Calculated properties

Compound, Space group, Functional, Result, measured
PbAuLa, F-43m, r2SCAN meta-GGA, density 10.30 g/cc; E_coh per atom 4.27 eV/atom; N(E_F) 0.01 per eV per atom, -
AuK2Br4, P4/mmm, r2SCAN meta-GGA, total magnetic moment per atom 0.00 μB/atom, -
VMnBiO5, P-1, r2SCAN+U, calculated bandgap 2.05 eV, "band gap = 1.8 eV (powder, diffuse reflectance)"
CrMnNa3S5, C2/m, DFT (PBE), maximum local moment m_max 2.83 μB; magnetic energy difference ΔE = E_other − E_FM (lowest-energy other order) -3 meV per magnetic atom, -